DFT results

Cs2FeMnS4 (space group Imm2, #44), -1% (001) biaxial strain
functional: PET-OMat-S (machine-learned potential)
remark: not the ground state
cell volume per atom: 29.1 A^3/atom

NiRu (space group P4/mmm, #123)
functional: PET-OMat-S (machine-learned potential)
cell volume per atom: 12.3 A^3/atom

ordered BaZr0.5Ti0.5O3 (space group Fm-3m, #225), -1.6% (110) biaxial strain
functional: DFT-PBEsol
cell volume per atom: 13.2 A^3/atom

ordered Sn0.375Ge0.375Si0.25 (space group P3m1, #156), -0.5% (11-20) biaxial strain
functional: GFN1-xTB (tight binding)
cell volume per atom: 26.5 A^3/atom

GeSiCSn (space group R3m), -3% biaxial strain in the (0001) plane
functional: PET-OMat-S (machine-learned potential)
cell volume per atom: 18.1 A^3/atom

AgCu2Sn (space group R3m, #160)
functional: PET-MAD-S 1.6 (machine-learned potential)
cell volume per atom: 15.8 A^3/atom

bcc nickel
functional: r2SCAN+rVV10
cell volume per atom: 10.5 A^3/atom
measured: Ni (Fm-3m): volume 10.94 Å³/atom (diffraction)

BiHf2KO6 (space group P4/mmm, #123)
functional: DFT-PBE
cell volume per atom: 14.2 A^3/atom

silicon dioxide (space group I4_1/amd, #141), at a pressure of 4 GPa
functional: BKS (force field)
cell volume per atom: 8.1 A^3/atom
measured: SiO2 (P3121) at ambient pressure: volume 12.62 Å³/atom (diffraction)

In3GaP4 (space group Pmmm), at 3 GPa
functional: PET-MAD-S 1.6 (machine-learned potential)
cell volume per atom: 19.3 A^3/atom

PbZrNAs (space group P3m1), at 2 GPa
functional: rev-vdW-DF2
cell volume per atom: 21.7 A^3/atom

Br3CsHg (space group Pm-3m, #221)
functional: LAK
cell volume per atom: 36.6 A^3/atom
measured: volume 38.42 Å³/atom (diffraction)

ordered W0.5Mo0.5Te2 (space group P-3m1, #164), -1.6% (0001) biaxial strain
functional: rev-vdW-DF2
cell volume per atom: 24.8 A^3/atom

C15 Al2Sc (space group Fd-3m, #227)
functional: DFT (LDA)
cell volume per atom: 17.3 A^3/atom

ordered SrHf0.5Ti0.5O3 (space group Pmm2, #25)
functional: MACE-MPA-0 (machine-learned potential)
cell volume per atom: 13.4 A^3/atom

Co3NiSi8 (space group Cmmm, #65)
functional: GFN1-xTB (tight binding)
cell volume per atom: 13.9 A^3/atom